Computed values

PET-OMat-S (machine-learned potential) predicts that Pb₃Ge₂Si in P3m1 (remark: metallic, and in good metals electrons carry most of the heat; the lattice part leaves out scattering by electrons, so may be too high) has a wavenumber of the lowest-lying optical phonon at the Brillouin zone centre (negative if imaginary) of 33.80 cm^-1, an isotropic average of the lattice thermal conductivity tensor at 300 K of 7.541 W m⁻¹ K⁻¹, a lattice thermal conductivity perpendicular to the c axis at 300 K of 7.537 W m⁻¹ K⁻¹, a phonon thermal conductivity along the c-axis at 300 K of 7.547 W m⁻¹ K⁻¹ and an average lattice thermal conductivity of the isotopically pure crystal at 300 K of 7.628 W m⁻¹ K⁻¹.
HSEsol predicts that NiWTi₂ in Immm has a theoretical electronic band gap of 0.00 eV.
HSE06 predicts that SnSi2O6 in Ima2 has a wavenumber of the lowest-lying optical phonon at the Brillouin zone centre (negative if imaginary) of -54.14 cm^-1.
HSE03 predicts that PbPtMg₂Sr in Fmm2 has a theoretical electronic band gap of 0.00 eV.
SOGGA11 gives beta-Nb₂C a theoretical electronic band gap of 0.00 eV. Experimentally, NbC0.5 (alloy, orthorhombic) has a band gap of 0 eV (a metal, no gap).
PBEsol gives Al₂SiTe in I4̄2d (+1.5% [001]/[100] shear strain) a wavenumber of the lowest-lying optical phonon at the Brillouin zone centre (negative if imaginary) of 69.29 cm^-1.
PBEsol gives CdPb₄S₅ in I4/m a harmonic mean of the directional hole effective masses of 0.316 m₀, a Voigt–Reuss–Hill shear modulus of 28.00 GPa, an E_Hill of 72.73 GPa, an elastic constant C11 of 119.5 GPa and an elastic constant C12 of 43.42 GPa.
HSE06 predicts that Pb2Sn2SeTe3 in R3m (-1% biaxial strain in the (0001) plane) has a theoretical smallest direct gap of 0.665 eV, an elastic strain energy of 1.345 meV per atom and an avg. in-plane stress (+ = tension) of -0.673 GPa.
r²SCAN predicts that Ni₅Nb in F4̄3m has a wavenumber of the lowest-lying optical phonon at the Brillouin zone centre (negative if imaginary) of 103.3 cm^-1.
r²SCAN gives In₂ScS₄ in Imma a N(E) within ~0.4 eV of E_F of 0.404 states/eV per atom.
r²SCAN predicts that GaAl2N3 in P63mc (-1% biaxial strain in the (0001) plane) has an elastic strain energy of 3.508 meV per atom and an avg. in-plane stress (+ = tension) of -4.979 GPa.
r²SCAN predicts that AlGaNP in R3m (remark: without LO-TO splitting) has a highest phonon wavenumber at q = 0 (without LO–TO splitting) of 684 cm^-1.
r²SCAN gives rocksalt PbSe in Fm3̄m (+1.5% [110]/[001] shear strain) a theoretical smallest direct gap of 0.656 eV. Measurements on unstrained PbSe (rocksalt, Fm-3m) find a smallest direct gap of 0.29 eV (300 K, direct).
HSE06 predicts that GaAlZn₂La₂ in Cm has a theoretical electronic band gap of 0.00 eV.
r²SCAN predicts that AgScSr₂F₈ in I4/mmm has a ΔH_f of -3.69 eV atom⁻¹.
r²SCAN predicts that Ru6ZnGaSn4 in P6/mmm (remark: doubtful) has an atomic volume of 19.0 A^3/atom.
r²SCAN+D3(BJ) predicts that SiP in P-3m1 has a theoretical smallest direct gap of 2.153 eV. Experiment gives SiP (Cmc21) a band gap of 1.71 eV.
MACE-MPA-0 (machine-learned potential) gives Sc4In2C in I4/mmm a wavenumber of the lowest-lying optical phonon at the Brillouin zone centre (negative if imaginary) of 69.46 cm^-1.
HSE12s predicts that ordered Si₀.₅Ge₀.₂₅Sn₀.₂₅ in P3m1 ((101̄0) plane strained biaxially by -3%) has a N(E) within ~0.2 eV of E_F of 0.074 states/eV per atom.
PBEsol gives VTaZnO₆ in P1 (remark: doubtful: the cell and its end members may not have kept one structure) an energy relative to the composition-weighted average of ZnV₂O₆ and ZnTa₂O₆ in their C2 forms of 46.26 meV per atom.
r²SCAN+D3(BJ)-ATM predicts that V₂LuLaO₈ in I4̄m2 (keeping the LuInV₂O₈ lattice) has a theoretical electronic band gap of 3.26 eV.
PBE0 gives CsLaMo2O8 in P-3m1 a theoretical electronic band gap of 6.42 eV.
HSE06 predicts that Sn₆AuNi₅ in R3̄ (at 8 GPa) has an atomic volume of 16.8 A^3/atom.
HSE06+D3 gives Sr₂TeBr₂ in R3̄m (+2.25% [0001] uniaxial strain, lateral dimensions fixed) a wavenumber of the lowest-lying optical phonon at the Brillouin zone centre (negative if imaginary) of 51.63 cm^-1.
HSE06 gives Cd₂RuZr₃ in P4/mmm (remark: doubtful: it includes the strain energy of another functional's geometry) a ΔH_f of -0.31 eV atom⁻¹.
r²SCAN predicts that AlZr₅C₂ in P6̄m2 has an atomic volume of 18.1 A^3/atom.
SevenNet-0 (machine-learned potential) predicts that ordered HgS₀.₈Te₀.₂ in I4̄m2 has a ΔH_f of -0.13 eV atom⁻¹.
r²SCAN gives Zn₄CdHf in P4/mmm a product of resistivity and electron mean free path along the c direction of 19.23 10⁻¹⁶ Ω m².
r²SCAN predicts that CrZnF₆ in R3̄ (uniaxially strained by +2.4% along [0001]) has a maximum spin magnetic moment on a single atom of 1.735 μ_B, an elastic strain energy of 1.546 meV per atom and a uniaxial stress (+ tensile, − compressive) of 1.777 GPa.
PET-OMat-S (machine-learned potential) gives Ga3P2As in I-4m2 (-2% biaxial strain in the (001) plane) (remark: without LO-TO splitting) a highest phonon wavenumber at q = 0 (without LO–TO splitting) of 364 cm^-1.
LAK gives MnFr₂Cl₆ in Fm3̄m a net spin moment of 0.33 μB per atom.
HSE06 gives ordered Hf₀.₅Ti₀.₅Fe₂ in F4̄3m (remark: doubtful) a N(E) within ~0.2 eV of E_F of 0.317 states/eV per atom, a spin polarisation in the vicinity of the Fermi level of 14.17 % and a maximum spin magnetic moment on a single atom of 2.774 μ_B.